First-principles data

Calculations on WVO4 (No. 65) with DFT-PBEsol yield a DOS within ~0.2 eV of EF of 0.499 states/eV per atom, a spin polarization ratio near the Fermi energy of 46.68 % and a maximum local spin moment of 1.572 Bohr magnetons. With DFT-PBEsol, we obtain for Cs2InCoF6 (Fm-3m) (remark: doubtful) a volume of 17 Å³ per atom. With SevenNet-l3i5 (machine-learned potential), we obtain for AgYSTe (No. 160) (remark: without LO-TO splitting) a maximum zone-center phonon frequency (no LO-TO splitting) of 202 cm-1. With PET-OMat-S (machine-learned potential), we obtain for Gd2Mo2O7 (Fd-3m) (+1% uniaxial strain along [001]) a strain energy of 0.852 meV atom⁻¹ and a uniaxial stress σ (positive in tension) of 2.066 GPa. With DFT (r2SCAN), we obtain for ordered CdTe0.5Se0.5 (No. 115) ((110)-plane biaxial strain: -3.6%, cell clamped out of plane) a conduction-band effective mass of 0.10 m_0. With r²SCAN+D3(BJ), we obtain for ordered SnS0.5Se1.5 (No. 187) a formation energy per atom of -0.2 eV atom⁻¹. Calculations on AgGaSeTe (No. 9) with HSE06@PBE yield a theoretical smallest valence-to-conduction band gap at the same k-point of 1.141 eV. With DFT (r2SCAN), we obtain for TiPt3Si4 (No. 6) (biaxial ε∥ = -2.25%, (001) plane) a lattice constant a of 5.419 Å, a b-axis length of 3.486 Å, a c-axis length of 6.343 Å, a volumetric mass density of 10.33 g cm⁻³, a mean nearest-neighbour (NN) spacing of 2.439 Å and a shortest Si nearest-neighbour distance of 2.393 Å. With DFT-PBE, we obtain for GaVC2 (No. 156) (biaxial ε∥ = +1%, (0001) plane) a volume of 13 Å³ per atom. Calculations on HgZnTe2 (R3m) with DFT-PBEsol yield a total-energy difference E − E_Pm of -181.2 meV atom⁻¹. With DFT-PBE, we obtain for monoclinic AlNbO4 (No. 12) (+1% strain along [100], no Poisson relaxation) a strain energy of 0.924 meV atom⁻¹ and a uniaxial stress σ (positive in tension) of 2.692 GPa. Calculations on low clinoenstatite MgSiO3 with r²SCAN+rVV10 yield a volume of 10 Å³ per atom. When it is measured, the volume is 10.61 Å³/atom (diffraction). Calculations on SrPbSn2O6 (No. 31) with DFT-PBE yield a volumetric mass density of 7.521 g cm⁻³, a mean nearest-neighbour (NN) spacing of 2.181 Å, a lattice constant a of 8.207 Å, a b-axis length of 5.822 Å, a c-axis length of 5.805 Å and an average distance from the Sn site to its 6 nearest neighbors of 2.098 Å. With r²SCAN+D3(BJ)-ATM, we obtain for Ti2ZrTa2Si5 (No. 160) a volume of 17 Å³ per atom. Calculations on CuAlCr2S6 (No. 146) with MACE-MPA-0 (machine-learned potential) (remark: without LO-TO splitting) yield a maximum zone-center phonon frequency (no LO-TO splitting) of 320 cm-1. With DFT (LDA), we obtain for C15 ZrZn2 (No. 227) (under 5 GPa) a volume of 15 Å³ per atom. Experimentally, ZrZn2 (Fd-3m) at ambient pressure has a volume of 16.86 Å³/atom (diffraction). With PBEsol+D3(BJ), we obtain for eta-AuSn4 (No. 68) (biaxial ε∥ = +0.5%, (001) plane) a DOS within ~0.2 eV of EF of 0.455 states/eV per atom. Calculations on In5Bi3 (No. 140) (+1.5% strain along [110], no Poisson relaxation) with DFT-PBE yield a DOS within ~0.4 eV of EF of 0.546 states/eV per atom, a strain energy of 0.807 meV atom⁻¹ and a uniaxial stress σ (positive in tension) of 0.807 GPa. Calculations on SrPbTi2O6 (No. 107) (-1.5% [100] uniaxial strain) with DFT-PBE yield a strain energy of 0.282 meV atom⁻¹ and a uniaxial stress σ (positive in tension) of -1.104 GPa. Calculations on fluorite-type CoSi2 (Fm-3m) (+1% biaxial strain in the (001) plane) with MACE-MPA-0 (machine-learned potential) yield a volume of 13 Å³ per atom. In experiments on unstrained CoSi2 (Fm-3m), the volume is 12.87 Å³/atom (diffraction). Calculations on ordered PdGe0.5Si0.5 (No. 11) (biaxial ε∥ = +2.25%, (010) plane) with AM05 yield a DOS within ~0.2 eV of EF of 0.277 states/eV per atom. With DFT-PBE, we obtain for Au2In (No. 38) (biaxial ε∥ = +1.5%, (001) plane) a volume of 20 Å³ per atom. Calculations on Au2GaSn2Sb (P-4m2) with MACE-MPA-0 (machine-learned potential) yield a volume of 25 Å³ per atom. Calculations on Ni2Cu (No. 139) with r²SCAN+rVV10 yield a DOS within ~0.2 eV of EF of 1.060 states/eV per atom, an average electron speed at the Fermi level of 2.827 10⁵ m/s, a spin polarization ratio near the Fermi energy of -71.87 % and a maximum local spin moment of 0.721 Bohr magnetons.